Li2PtO3 [C2/m], +2.25% uniaxial strain along [100], other dimensions held by HLE16 → theoretical VBM–CBM gap 1.95 eV [expt.: unstrained Li2PtO3 (C2/m): band gap = 2.3 eV (UV-visible reflectance)]
ZrRuS [F4̄3m] by DFT (LDA) → D(E) averaged from about 0.2 eV below to about 0.2 eV above E_F 0.128 states/eV per atom
In₃Ga₃S₃TeSe₂ [P31m] by vdW-DF3-opt1 → V/N 26.1 Å^3/atom
Cd2Ge2P3Sb [C2] by r2SCAN+rVV10 → formation enthalpy -0.08 eV per atom
Ag2AsS3 [Imm2] by DFT-PBEsol (remark: without LO-TO splitting) → highest Γ-point phonon frequency 356 cm⁻¹
MgZnSeS [P1], fixed MgCdSeS cell by DFT-HSE06 → theoretical VBM–CBM gap 2.38 eV
ScTiO [P4/nmm] by DFT-PBEsol → V/N 13.0 Å^3/atom
LaLu3Co4Si4 [I4mm] by DFT-PBEsol → D(E) averaged from about 0.4 eV below to about 0.4 eV above E_F 0.803 states/eV per atom, polycrystalline shear modulus in the Voigt-Reuss-Hill approximation 45.80 GPa, Young's modulus (Voigt–Reuss–Hill average) 117.7 GPa, highest Gamma-point phonon wavenumber of the calculated cell 379.8 cm⁻¹, energy relative to the composition-weighted average of LaCoSi and LuCoSi in their P4/nmm forms 29.84 meV/atom, Poisson's ratio (Hill) 0.285
BaIr [P6₃/mmc] by WC → theoretical VBM–CBM gap 0.00 eV
Cd₂Sn₃O₈ [C2/m] by AM05 → V/N 13.8 Å^3/atom
GeSiO₄ [I4̄] by HSE12 → theoretical VBM–CBM gap 7.35 eV
InGaAl₃N₅ [Imm2] by PET-OMat-S (machine-learned potential) → bulk elastic modulus 170 GPa
cobalt monogermanide [Pnma], -3% equibiaxial strain in (010) by vdW-DF-cx → D(E) averaged from about 0.2 eV below to about 0.2 eV above E_F 0.816 states/eV per atom
MgCd₃S₂Se₂ [R3m], -2% equibiaxial strain in (0001) by PET-OMat-S (machine-learned potential) → lowest zone-center optical phonon frequency (negative if imaginary) 50.44 cm⁻¹
HfPt₂Se₅Te [Cm] by HSE06+D3(BJ) → theoretical minimum vertical band gap 0.726 eV, hole eff. mass (directional harmonic avg.) 0.488 m_e
Ti₂MoSb [P4/mmm] by optB88-vdW → formation enthalpy -0.25 eV per atom